How well do first-principles methods describe Zn4P6N12O (I-43m)?

Lattice constant a
- calculated, r2SCAN meta-GGA: 8.016 Å
- measured: 8.242 Å